First-principles data

r²SCAN gives LaCu2Ge2 (I4/mmm) a density of 7.559 g/cm³, a mean distance to the nearest neighbour of 2.617 Å, a lattice constant a of 4.216 Å, a lattice constant c of 10.17 Å and a mean distance from the Cu site to its 4 nearest neighbours of 2.461 Å. When it is measured, a = 4.265, c = 10.17 Å (CeAl2Ga2 type).

GGA-PBE gives WNb (Pm-3m) a density of 13.57 g/cm³, a mean distance to the nearest neighbour of 2.802 Å, a lattice constant a of 3.235 Å and a mean distance from the Nb site to its 8 nearest neighbours of 2.802 Å.

r²SCAN gives ordered In0.75Ga0.25H3 (R-3m) a density of 2.839 g/cm³, a mean distance to the nearest neighbour of 1.839 Å, a lattice constant a of 7.191 Å, a lattice constant c of 16.70 Å and a mean distance from the In site to its 6 nearest neighbours of 1.921 Å.

LDA gives KRbGe2O3 (R-3m) a density of 4.083 g/cm³, a mean distance to the nearest neighbour of 2.142 Å, a lattice constant a of 5.591 Å, a lattice constant c of 14.32 Å and a mean distance from the Ge site to its 3 nearest neighbours of 1.864 Å.

GGA-PBE predicts that MgZn2SSe2 (P-3m1) has a density of 5.043 g/cm³, a mean distance to the nearest neighbour of 2.647 Å, a lattice constant a of 3.768 Å, a lattice constant c of 9.243 Å and a mean distance from the Zn site to its 6 nearest neighbours of 2.637 Å.

GGA-PBEsol predicts that copper(II) selenide (CuSe) (P42/mmc) has a density of 5.764 g/cm³, a mean distance to the nearest neighbour of 2.392 Å, a lattice constant a of 3.630 Å, a lattice constant c of 6.230 Å and a mean distance from the Se site to its 4 nearest neighbours of 2.392 Å. As measured, CuSe (klockmannite, P63/mmc) has a density of 6.128 g/cm³ (298 K, X-ray cell volume).

r²SCAN predicts that Mg2HgSe2S (Cmc21) has a density of 4.666 g/cm³, a mean distance to the nearest neighbour of 2.506 Å, a lattice constant a of 12.55 Å, a lattice constant b of 7.265 Å, a lattice constant c of 6.854 Å and a mean distance from the Hg site to its 4 nearest neighbours of 2.634 Å.

GGA-PBE gives TaVSe5 (Pm) (P = 4 GPa) a density of 6.450 g/cm³, a mean distance to the nearest neighbour of 2.422 Å, a shortest distance from V to its first shell of neighbours of 2.355 Å, a longest distance from V to its first shell of neighbours of 2.874 Å and a change in volume of -14.40 %.

GGA-PBEsol predicts that rocksalt germanium selenide has a density of 5.851 g/cm³, a mean distance to the nearest neighbour of 2.781 Å, a lattice constant a of 5.562 Å and a mean distance from the Se site to its 6 nearest neighbours of 2.781 Å. In the lab, it shows a = 5.73 Å (high-temperature cubic B1). In the lab, GeSe (orthorhombic, Pnma) shows a density of 5.52 g/cm³.

r²SCAN gives ordered LiBr0.5Cl0.5 (R-3m) a density of 2.914 g/cm³ and a mean distance to the nearest neighbour of 2.620 Å.

GGA-PBEsol predicts that WSO6 (P4mm) has a density of 5.410 g/cm³, a mean distance to the nearest neighbour of 1.607 Å, a lattice constant a of 4.849 Å and a mean distance from the S site to its 5 nearest neighbours of 1.582 Å.

GGA-PBE gives LiYTa (P63/mmc) a density of 7.248 g/cm³, a mean distance to the nearest neighbour of 2.730 Å, a lattice constant a of 5.179 Å, a lattice constant c of 5.460 Å and a mean distance from the Y site to its 11 nearest neighbours of 3.105 Å.

GGA-PBEsol gives lithium thiogallate (LiGaS2) (R3m) a density of 2.977 g/cm³, a mean distance to the nearest neighbour of 2.243 Å, a lattice constant a of 3.768 Å, a lattice constant c of 19.16 Å and a mean distance from the S site to its 4 nearest neighbours of 2.341 Å. Experimentally, LiGaS2 (Pna21) has a density of 2.94 g/cm³ (calculated X-ray density).

GGA-PBE gives antiperovskite Fe3GaN (Pm-3m) a density of 7.648 g/cm³, a mean distance to the nearest neighbour of 2.053 Å, a lattice constant a of 3.793 Å and a mean distance from the Fe site to its 2 nearest neighbours of 1.896 Å. In the lab, it shows a = 3.797 Å (powder, X-ray diffraction).

PBE+D3(BJ) predicts that ordered AlSe0.5S0.5 (P-6m2) has a density of 2.993 g/cm³, a mean distance to the nearest neighbour of 2.382 Å, a lattice constant a of 3.636 Å, a lattice constant c of 15.99 Å and a mean distance from the Al site to its 4 nearest neighbours of 2.428 Å.

GGA-PBE predicts that bcc indium has a density of 6.900 g/cm³, a mean distance to the nearest neighbour of 3.299 Å, a lattice constant a of 3.809 Å and a mean distance from the In site to its 8 nearest neighbours of 3.299 Å. In the lab, In (I4/mmm) shows a density of 7.28 g/cm³ (298 K, from structural data).